Compound  Symmetry  System  experiment  Functional  Work function [eV]
TiCoCu2  Pmmn  (211) slab  -  r²SCAN  4.33
Y5Si3  P63/mcm  (11-22) surface  Y5Si3 (P63/mcm): work function 3.5 eV  r²SCAN  3.21
ThRu2Ge2  I4/mmm  (001) slab  -  r²SCAN  2.84
Ti2TaB4  Imm2  (110) surface  -  r²SCAN  4.25
HfWSi  Pnma  (101) surface  -  r²SCAN  3.84
NdMgSi2  I41/amd  (110) slab  -  r²SCAN  3.78
ScV2C2  R-3m  (01-15) slab  -  r²SCAN  4.11
TaMo4Si  P42/mmc  (116) slab  -  r²SCAN  4.27
Nb4PtZn2  Cmmm  (112) slab  -  r²SCAN  4.13
LaY2S4  Cmcm  (023) surface  -  r²SCAN  3.50
AgTi3S6  P-31m  (2-1-12) surface  -  r²SCAN  5.26
Hf2V3Re  P63/mmc  (11-20) surface  -  r²SCAN  3.60